When monoclinic Nb$_2$P$_3$ (#12) is calculated with HSE, the density of states within about 0.2 eV of the Fermi level is 0.359 states/eV per atom.
When tetragonal Ga$_2$CuIr$_2$FeTi$_2$ (#115) (-0.5% (001) biaxial strain) is calculated with PBEsol+DMFT, the calculated band gap is 0.00 eV.
When orthorhombic ordered Zn$_{0.25}$Cd$_{0.75}$Se$_{0.25}$Te$_{0.75}$ (#38) is calculated with r2SCANh, the calculated smallest direct gap is 1.563 eV.
When unstrained SiO2 (C2221) is measured, the volume is 15.08 Å³/atom (diffraction). When orthorhombic tridymite (silica) (#20) (+0.8% (010) biaxial strain) is calculated with HSE, the volume is 15.8 Å³/atom.
When orthorhombic In$_3$AgNiRh (#38) (-1% (001) biaxial strain) is calculated with SevenNet-0 (machine-learned potential), the energy relative to the unstrained cell is 1.357 meV/atom and the mean in-plane stress, positive in tension is -1.239 GPa.
We ran vdW-DF-cx on orthorhombic SnGaFe$_2$Mn$_4$ (#47) and found that its net moment is 1.45 μB/atom.
When tetragonal SnPbSeTe (#99) (-3% uniaxial strain parallel to [001]) is calculated with GGA-PBEsol, the uniaxial stress, positive in tension is -4.138 GPa.
When MnCu2 (Cmcm) is calculated with AM05, the net moment is 1.26 μB/atom.
When rhombohedral Sc$_2$SeTe$_2$ (#160) (-1.2% (0001) biaxial strain) is calculated with rev-vdW-DF2, the volume is 26.9 Å³/atom.
We ran GGA-PBEsol on Ti3CoS6 (R-3) and found that its energy of formation is -1.31 eV/atom.
When tetragonal LaCaSe$_2$ (#123) (-0.75% (001) biaxial strain) is calculated with v2-sregTM, the calculated band gap is 0.00 eV.
When orthorhombic PtSeO$_4$ (#63) is calculated with r²SCAN, the calculated band gap is 0.44 eV.
We ran HSE06@PBE on monoclinic ZrAl$_2$BaO$_6$ (#14) and found that its calculated smallest direct gap is 5.770 eV.
When tetragonal CuAg$_3$S$_2$ (#88) (-1.6% (001) biaxial strain) is calculated with mTASK, the hole mass (harmonic mean over directions) is 0.690 m_e.
We ran GFN1-xTB (tight binding) on orthorhombic ordered Mo$_{0.25}$W$_{0.75}$S$_2$ (#44) (-1.5% uniaxial strain parallel to [100]) and found that its mean electron mass is 0.82 m_e.
We ran HSE on Co6NiTa2V2 (P3m1) (-4.5% biaxial strain in the (0001) plane) and found that its density of states within about 0.4 eV of the Fermi level is 0.373 states/eV per atom.
When cubic InAgAuNi (#216) is calculated with r²SCAN, the density is 12.11 g/cm³, the mean distance to the nearest neighbour is 2.772 Å, the lattice constant a is 6.401 Å and the mean distance from the Ni site to its 8 nearest neighbours is 2.772 Å.
We ran GGA-PBEsol on cubic NiPtBa$_2$Se$_6$ (#225) and found that its energy of formation is -0.80 eV/atom.
When cubic DyLi₂Pb (Fm-3m, #225) (at the lattice parameters of DyPd₂Pb) is calculated with PBEsol+SOC, the net moment is 1.12 μB/atom.
We ran GGA-PBEsol on Y4ZrN5 (I4/m) and found that its volume is 13.7 Å³/atom.
We ran LDA on monoclinic ordered CuIn$_{0.5}$Al$_{0.5}$O$_2$ (#10) and found that its mean electron mass is 0.56 m_e.
When a sheet of ordered NbS$_{1.5}$Te$_{0.5}$ (uniaxial ε = +1.6% along the shortest lattice translation) is calculated with HSE, the density of states within about 0.2 eV of the Fermi level is 0.386 states/eV per atom, the energy relative to the unstrained cell is 1.977 meV/atom and the uniaxial stress, positive in tension is 1.335 N/m.
In experiments on SnWO4 (Pnna), the volume is 13.65 Å³/atom (diffraction). When α-SnWO$_4$ is calculated with GGA-PBEsol, the volume is 13.6 Å³/atom.
We ran HISS on Ta3ReS6Se2 (Imm2) (-1.5% biaxial strain in the (010) plane) and found that its calculated band gap is 0.00 eV.